Computed values

MGGAC predicts that tungsten molybdenum chromium nitride (W<sub>2</sub>Mo<sub>2</sub>CrN<sub>5</sub>) (P3m1) (10 GPa) has a calculated E<sub>gap</sub> of 0.00 eV.
rev-vdW-DF2 gives AlGaP<sub>2</sub>Te<sub>4</sub>Se<sub>4</sub> (P1) (+1% strain along [100], no Poisson relaxation) a calculated E<sub>gap</sub> of 0.77 eV.
PBEsol+SOC gives barium gadolinium selenide (BaGd<sub>2</sub>Se<sub>3</sub>) (P-3m1) (remark: not the ground state) a calculated E<sub>gap</sub> of 0.00 eV.
GGA-PBEsol gives the Mn-Co-Pt-Ni compound Mn<sub>3</sub>Co<sub>2</sub>PtNi<sub>2</sub> (Fmm2) (ε<sub>biax</sub> = +2.4% in the (001) plane, all other strains zero) (remark: doubtful) a calculated E<sub>gap</sub> of 0.00 eV.
HSE predicts that RbGeO (I4/mmm) (3 GPa) has a calculated E<sub>gap</sub> of 0.00 eV.
HSE06+D3 predicts that AgCN (R3m) (ε<sub>biax</sub> = +1% in the (11-20) plane, all other strains zero) has a calculated E<sub>gap</sub> of 4.79 eV.
PBEsol0 gives CaZn5Se2Te4 (P3m1) a calculated E<sub>gap</sub> of 2.15 eV.
HSE06+D3(BJ) predicts that W<sub>3</sub>ZrS<sub>7</sub>Te (P3m1) (+0.8% (0001) biaxial strain) has a calculated E<sub>gap</sub> of 0.00 eV.
HSE predicts that indium sulfide (InS) (Pnnm) has a calculated E<sub>gap</sub> of 2.11 eV. As measured, InS (Pnnm) has a band gap of 1.9 eV (orthorhombic).
PBE0 predicts that potassium sodium manganese chloride (KNaMnCl<sub>6</sub>) (C2) (parallel spins) (remark: doubtful: differences from other cells or methods may come from unequal k-meshes, smearings or other settings) has a calculated E<sub>gap</sub> of 3.17 eV.
r²SCAN gives anti-CdI2-type Ti<sub>2</sub>O a calculated E<sub>gap</sub> of 0.00 eV.
r²SCAN predicts that titanium germanide (Ti<sub>2</sub>Ge) (I4/mcm) has a calculated E<sub>gap</sub> of 0.00 eV.
sX-LDA predicts that tantalum arsenide (TaAs<sub>2</sub>) (C2/m) has a calculated E<sub>gap</sub> of 0.00 eV.
MS-B86bl gives the Ta-Pt-Pd compound TaPt<sub>2</sub>Pd (Pmmn) (+1.6% (001) biaxial strain) a calculated E<sub>gap</sub> of 0.00 eV.
DFT-LDA gives tin sulfide (SnS<sub>2</sub>) (R-3m) a calculated E<sub>gap</sub> of 0.73 eV. Experiment gives SnS2 (phase not stated) a band gap of 2.18 eV (bulk).
B3PW91 predicts that Sb<sub>4</sub>SeO<sub>7</sub> (P-1) has a calculated E<sub>gap</sub> of 1.12 eV.
GW (G0W0 from r2SCAN) gives magnesium molybdenum tungsten nitride (Mg<sub>4</sub>Mo<sub>3</sub>WN<sub>8</sub>) (Imm2) a calculated E<sub>gap</sub> of 1.24 eV.
optB86b-vdW predicts that Ti2WGa2 (P4/mbm) has a calculated E<sub>gap</sub> of 0.00 eV.
HSE predicts that PbAg2C2O6 (P-3) has a calculated E<sub>gap</sub> of 4.34 eV.
AK13 gives K<sub>5</sub>AgO<sub>2</sub>Te (P4/mmm) a calculated E<sub>gap</sub> of 3.66 eV.
PBEsol+DMFT predicts that the Mn-Fe-In compound Mn<sub>2</sub>Fe<sub>5</sub>In (I4/mmm) (fixed Mn<sub>2</sub>Fe<sub>5</sub>Al cell) has a calculated E<sub>gap</sub> of 0.00 eV.
HSE gives the V-Cu compound VCu (P4/mmm) (fixed VRh cell) a calculated E<sub>gap</sub> of 0.00 eV.
r2SCAN+D3(BJ) predicts that La<sub>2</sub>GeBr<sub>2</sub> (P-3m1) has a calculated E<sub>gap</sub> of 0.58 eV.
HSE predicts that LiLa2RuO6 (P21/c) (+1.2% biaxial strain in the (001) plane) has a calculated E<sub>gap</sub> of 2.28 eV.
HSE06+D3 predicts that CH<sub>6</sub>BF<sub>4</sub>N<sub>3</sub> (R3m) (4 GPa) has a calculated E<sub>gap</sub> of 7.34 eV. As measured, CH6BF4N3 (R3m) at ambient pressure has an optical gap of 6.42 eV (UV transmission cut-off edge).
GW (G0W0 from r2SCAN) gives MgGeP2 (P-4m2) a calculated E<sub>gap</sub> of 1.22 eV. When MgGeP2 (sphalerite, F-43m) is measured, the band gap is 2.0 eV.
HSE06+D3(BJ) predicts that C<sub>20</sub>H<sub>20</sub>S<sub>2</sub> (P-1) (2 GPa) has a calculated E<sub>gap</sub> of 3.29 eV.
HSE predicts that calcium rhodium zinc oxide (Ca<sub>2</sub>RhZnO<sub>6</sub>) (C2/m) has a calculated E<sub>gap</sub> of 0.83 eV.
HISS gives C<sub>2</sub>H<sub>4</sub>S<sub>2</sub> (Pna2<sub>1</sub>) (1.5 GPa) a calculated E<sub>gap</sub> of 3.44 eV.
GGA-PBEsol gives Pb<sub>3</sub>ZnSSe<sub>3</sub> (Amm2) (2 GPa) (remark: doubtful: the gap is so narrow that the bands may be crossed or inverted) a calculated E<sub>gap</sub> of 0.02 eV.
evGW0@r2SCAN gives weberite-type La<sub>3</sub>NbO<sub>7</sub> (Pnma) (+1.2% (100) biaxial strain) a calculated E<sub>gap</sub> of 5.11 eV. Measurements on unstrained La3NbO7 (phase not stated) find a band gap of 3.9 eV (powder).
B1WC gives lead mercury zinc sulfide (Pb<sub>2</sub>Hg<sub>3</sub>ZnS<sub>6</sub>) (P3m1) a calculated E<sub>gap</sub> of 1.47 eV.